## β-MoGe2
GGA-PBEsol results
formation energy: -0.2 eV/atom

## Ba2Au3Sc3O8 (space group R32, #155)
MACE-MPA-0 (machine-learned potential) results
formation energy: -2.0 eV/atom

## AlBP2 (space group C2/m)
PET-OMAD-S (machine-learned potential) results
remark: doubtful: it includes the strain energy of another functional's geometry
formation energy: 0.0 eV/atom

## ZnSiO3 (space group R32, #155)
LDA results
remark: doubtful: it includes the strain energy of another functional's geometry
formation energy: -2.4 eV/atom
lab value: ZnSiO3 (phase not stated): formation enthalpy = -1260 kJ/mol (298 K)

## MgSn2TeO6 (space group Fm-3m)
SevenNet-l3i5 (machine-learned potential) results
formation energy: -1.4 eV/atom

## La2MnAlO6 (space group P4/mmm, #123)
GGA-PBEsol results
formation energy: -3.1 eV/atom

## ordered Ge0.5Si0.5O2 (space group P-6m2, #187)
LAK results
remark: doubtful: it includes the strain energy of another functional's geometry
formation energy: -2.4 eV/atom

## PbTiSb2 (space group R3m, #160)
r²SCAN results
remark: doubtful: it includes the strain energy of another functional's geometry
formation energy: 0.1 eV/atom

## Ca2TiSnO6 (space group P4mm)
rVV10 results
formation energy: -2.8 eV/atom

## MoPtNi (space group Imm2)
r²SCAN results
remark: doubtful: it includes the strain energy of another functional's geometry
formation energy: -0.2 eV/atom

## ZnGeO2 (space group Cm)
vdW-DF-cx results
formation energy: -1.4 eV/atom

## In8N7As (space group Fmm2, #42)
PET-OMat-S (machine-learned potential) results
formation energy: 0.1 eV/atom

## Bi2O3 (space group P-4b2, #117)
MS2 results
remark: doubtful: it includes the strain energy of another functional's geometry
formation energy: -0.9 eV/atom
lab value: Bi2O3 (monoclinic, P21/c): formation enthalpy = -574 kJ/mol (298 K)

## antiperovskite ZnCNi3
PET-OMat-S (machine-learned potential) results
formation energy: -0.1 eV/atom

## Ge2N2O (space group Cmc21, #36)
GGA-PBE results
remark: doubtful: it includes the strain energy of another functional's geometry
formation energy: -0.5 eV/atom

## InAl2AsP2 (space group Cm, #8)
GGA-PBE results
formation energy: -0.5 eV/atom

## CdNi3O4 (space group Pm-3m, #221)
revPBE results
formation energy: -0.6 eV/atom

## rhombohedral SbI3 (space group R-3, #148)
PET-OMat-S+D3(BJ) (machine-learned potential) results
formation energy: -0.7 eV/atom
lab value: formation enthalpy = -23 kcal/mol (BiI3 type, 298 K)

## InOBr (space group Fddd, #70)
r2SCAN+D3(BJ)-ATM results
formation energy: -1.1 eV/atom

## CaMnSb2 (space group I4/mmm, #139)
PET-OMat-S (machine-learned potential) results
remark: not the ground state
formation energy: -0.4 eV/atom

## KAgSiF6 (space group F-43m, #216)
PET-MAD-S 1.6 (machine-learned potential) results
formation energy: -2.9 eV/atom

## Ti4CP2 (space group P-62m, #189)
GGA-PBE results
formation energy: -1.1 eV/atom

## ordered Mg0.5Cd0.5PbO2 (space group P4mm, #99)
LDA results
remark: doubtful: it includes the strain energy of another functional's geometry
formation energy: -1.4 eV/atom

## WN (space group P63/mmc, #194)
rSCAN results
remark: doubtful: it includes the strain energy of another functional's geometry
formation energy: -0.3 eV/atom
lab value: WN (phase not stated): formation enthalpy = -24 kJ/mol

## Li2VNbO6 (space group Amm2)
GGA-PBEsol results
formation energy: -2.4 eV/atom

## Cs2PtI3F3 (space group Fmm2, #42)
LDA results
remark: doubtful: it includes the strain energy of another functional's geometry
formation energy: -1.7 eV/atom

## ordered InSb0.25As0.5P0.25 (space group P-42m, #111)
PET-OMAD-S+D3(BJ) (machine-learned potential) results
formation energy: -0.1 eV/atom

## HfMoCo4 (space group F-43m)
PET-OMat-S (machine-learned potential) results
formation energy: -0.1 eV/atom

## Y2Fe14Ga3C2 (space group C2/m, #12)
GGA-PBE results
formation energy: -0.1 eV/atom

## cubic Ca2Si
GGA-PBE results
formation energy: -0.5 eV/atom
lab value: Ca2Si (Pnma): formation enthalpy = -168 kJ/mol, or -0.5804 eV/atom (powder, 298 K, Knudsen effusion mass spectrometry and microbalance)

## Ge2Sc2Te5 (space group P3m1, #156)
vdW-DF-cx results
formation energy: -0.7 eV/atom

## HfMo2N3 (space group P-3m1, #164)
RPBE results
remark: doubtful: it includes the strain energy of another functional's geometry
formation energy: -0.5 eV/atom